FeB-type HfSi in Pnma
functional: r2SCAN+D3
volume: 16.7 Å³/atom
experiment: volume 16.97 Å³/atom (diffraction)

hexagonal Yb2Ni12P7 in P-6, hexagonal
functional: PBE0
volume: 12.0 Å³/atom
experiment: volume 12.36 Å³/atom (diffraction)

B11 ZrAg in P4/nmm
functional: rev-vdW-DF2
volume: 19.8 Å³/atom
experiment: volume 19.85 Å³/atom (diffraction)

orthorhombic CeNiC2 in Amm2, orthorhombic
functional: AM05
volume: 12.5 Å³/atom

cubic LiI (lithium iodide) in Fm-3m, cubic
functional: PBE0
volume: 27.0 Å³/atom
experiment: volume 27.00 Å³/atom (diffraction)

Li3BO3 in P21/c
functional: BLYP
volume: 9.1 Å³/atom
experiment: volume 8.74 Å³/atom (diffraction)

covellite copper(II) sulphide in P6_3/mmc, hexagonal
functional: AM05
volume: 16.4 Å³/atom
experiment: volume 17.04 Å³/atom (diffraction)

Ba3Er2P4S16 in Pbcn
functional: revPBE+D3
volume: 23.7 Å³/atom
experiment: volume 24.56 Å³/atom (293 K, diffraction)

orthorhombic CsDyZnTe3 in Cmcm, orthorhombic
functional: optB86b-vdW
volume: 35.2 Å³/atom
experiment: volume 35.46 Å³/atom (153 K, diffraction)

ZrAu2 in I4/mmm
functional: vdW-DF3-opt2
volume: 18.6 Å³/atom

tetragonal YbVO4 (ytterbium vanadate) in I4_1/amd, tetragonal
functional: PBE
volume: 13.4 Å³/atom
experiment: volume 12.87 Å³/atom (diffraction)

Mn2Mo3O8 in P63mc
functional: optB86b-vdW
volume: 11.3 Å³/atom
experiment: volume 11.48 Å³/atom (293 K, diffraction)

AlB2-type YB2 in P6/mmm
functional: r2SCAN+rVV10
volume: 12.1 Å³/atom
experiment: volume 12.12 Å³/atom (diffraction)

orthorhombic Ba4B11O20F in Cmc2_1, orthorhombic
functional: rVV10
volume: 12.3 Å³/atom
experiment: volume 12.04 Å³/atom (296 K, diffraction)

monoclinic Ga4SnS7 in Pc, monoclinic
functional: rVV10
volume: 23.8 Å³/atom
experiment: volume 22.91 Å³/atom (293 K, diffraction)

hexagonal Sc2Al in P6_3/mmc, hexagonal
functional: PBE
volume: 21.3 Å³/atom

fluorite-type LaH2 in Fm-3m
functional: HSE06
volume: 15.1 Å³/atom
experiment: volume 15.09 Å³/atom (diffraction)

witherite (BaCO3) in Pnma
functional: LDA
volume: 14.2 Å³/atom
experiment: volume 15.19 Å³/atom (diffraction)

rhombohedral CrF3 (chromic fluoride) in R-3c, rhombohedral
functional: MS2
volume: 11.9 Å³/atom

zinc-blende ZnS
functional: vdW-DF2
volume: 21.7 Å³/atom
experiment: volume 20.51 Å³/atom (diffraction)

orthorhombic CaGa2O4 (monocalcium gallate) in Pna2_1, orthorhombic
functional: PBE0
volume: 13.2 Å³/atom
experiment: volume 12.69 Å³/atom (diffraction)

cubic GdN (gadolinium(III) nitride) in Fm-3m, cubic
functional: PBEsol
volume: 14.9 Å³/atom
experiment: volume 15.62 Å³/atom (diffraction)

marcasite-type osmium diantimonide
functional: HSEsol
volume: 20.8 Å³/atom
experiment: volume 21.24 Å³/atom (298 K, diffraction)

bismuthinite (bismuth sulphide)
functional: B3LYP
volume: 29.7 Å³/atom
experiment: volume 25.35 Å³/atom (diffraction)